First-principles data

Formula & Space group & Case & Theory & Remark & Result & lab value \\
\hline
tetragonal Mo2B & - & +1% uniaxial strain along [001] & DFT-HSE06 & - & computed band gap 0.00 eV & unstrained Mo2B (I4/mcm): band gap = 0 eV (a metal, no gap) \\
Zr-Fe-Co compound ZrFeCo4 & F-43m & - & DFT-r2SCAN & - & net moment 1.44 μB per atom & - \\
cesium potassium hafnium selenide Cs2K2HfSe4 & C222 & - & DFT (LDA) & - & volume 42.6 Å³ per atom & - \\
uranium iridium germanide UIr2Ge2 & I4/mmm & +3% biaxial strain in the (001) plane & DFT-HSE06 & not the ground state & density of states within about 0.2 eV of the Fermi level 0.378 states/eV per atom; spin polarisation near the Fermi level 33.82 %; largest spin moment on one atom 2.592 μB; energy relative to the unstrained cell -10.94 meV/atom; mean in-plane stress, positive in tension 7.050 GPa & - \\
SnSb3 & R-3m & - & DFT-r2SCAN & - & lattice constant a 8.619 Å; lattice constant c 11.45 Å; density 6.549 g/cm³; mean distance to the nearest neighbour 2.902 Å; shortest distance from Sn to its first shell of neighbours 2.983 Å; longest distance from Sn to its first shell of neighbours 3.316 Å & - \\
In4SnS4 & Pa-3 & on the lattice of In4SnSe4 & DFT-PBEsol & - & lowest optical phonon at the zone centre (negative if imaginary) 33.61 cm⁻¹ & - \\
δ-SnAu & P6_3/mmc & -1.5% uniaxial strain along [0001] & DFT-r2SCAN & - & lattice constant a 4.380 Å; lattice constant c 5.501 Å; density 11.47 g/cm³; mean distance to the nearest neighbour 2.814 Å; shortest distance from Au to its first shell of neighbours 2.750 Å; longest distance from Au to its first shell of neighbours 2.878 Å & unstrained SnAu (NiAs type, P63/mmc): density = 11.6 g/cm³; unstrained SnAu (hexagonal, P63/mmc): a = 4.328, c = 5.523 Å \\
ScB3N4 & P-43m & P-43m order & DFT-r2SCAN & - & onset of strong absorption (10 per μm) 4.090 eV; reflectance at 589 nm 18.70 %; refractive index at 589 nm 2.524; extinction coefficient at 589 nm 0.000; refractive index at 193 nm 2.362; extinction coefficient at 193 nm 1.156 & - \\
C16F8I2 & P21/c & at 6 GPa & r²SCAN+D3(BJ) & - & lattice constant a 11.70 Å; lattice constant b 4.680 Å; lattice constant c 12.57 Å; density 3.172 g/cm³; mean distance to the nearest neighbour 1.371 Å; shortest distance from C to its first shell of neighbours 1.214 Å & C16F8I2 (P21/c): a = 11.826, b = 5.078, c = 14.472 Å (single crystal, 123 K, single-crystal X-ray diffraction, on the paper's own axes) \\
TiNbS2Se2 & R3m & at 3 GPa & mBEEF & - & density of states within about 0.2 eV of the Fermi level 0.537 states/eV per atom & - \\
Mn-Pd-Al compound Mn2Pd3Al & P4mm & no spin & vdW-DF2 & - & density of states within about 0.4 eV of the Fermi level 1.420 states/eV per atom & - \\
cesium rubidium iridium oxide CsRb2IrO4 & I-4m2 & - & DFT-r2SCAN & doubtful & hole mass (harmonic mean over directions) 5.415 m_e & - \\
In5BiS2Te7 & Cm & - & rVV10 & - & density 6.059 g/cm³; mean distance to the nearest neighbour 2.831 Å; lattice constant a 22.49 Å; lattice constant b 4.251 Å; lattice constant c 10.30 Å; β of the conventional cell 104.3 ° & - \\
PdO2F2 & P-1 & +2.4% biaxial strain in the (100) plane, other dimensions held & HSE06+D3(BJ) & - & computed smallest direct gap 2.147 eV & - \\
Hf-Ir-Ni compound HfIrNi & Cmcm & - & DFT-PBEsol & - & bulk modulus 221 GPa & - \\
scandium yttrium nitride Sc3YN2 & P6_3/mmc & at 4 GPa & MVS & - & density of states within about 0.4 eV of the Fermi level 0.675 states/eV per atom & - \\